1. Sr2MnCoO6 [Fm-3m], -0.8% axial strain in the [110] direction: SevenNet-l3i5 (machine-learned potential) volume 12.1 Å³/atom
2. W (wolfram): PBEsol volume 15.7 Å³/atom [lab value: volume = 15.85 Å³/atom (298 K, diffraction)]
3. W3MoTe8 [Pmm2], (010) plane strained biaxially by +1.5%: rev-vdW-DF2 volume 26.0 Å³/atom
4. HfW2CN2 [P3m1], P = 9 GPa: PBEsol volume 10.3 Å³/atom
5. Re3B [Cmcm]: WC volume 12.3 Å³/atom [lab value: volume = 12.21 Å³/atom (diffraction)]
6. InGa2BAs4 [P3m1]: PBE volume 22.6 Å³/atom
7. WZ indium monoarsenide: PBE volume 29.6 Å³/atom [lab value: InAs (F-43m): volume = 27.79 Å³/atom (diffraction)]
8. Cd6TeS3Se2 [Cm], (001) plane strained biaxially by +1%: MACE-MPA-0 (machine-learned potential) volume 29.4 Å³/atom
9. Hf2PtNiGe2 [P-4m2], (001) plane strained biaxially by +2%: PBEsol volume 18.0 Å³/atom
10. IrNi3Si4 [Cc]: PBEsol volume 12.5 Å³/atom
11. Ga5AlP3Sb3 [R3]: PBEsol volume 24.3 Å³/atom
12. Ba3HfNb2O9 [P4/mmm]: r²SCAN volume 14.0 Å³/atom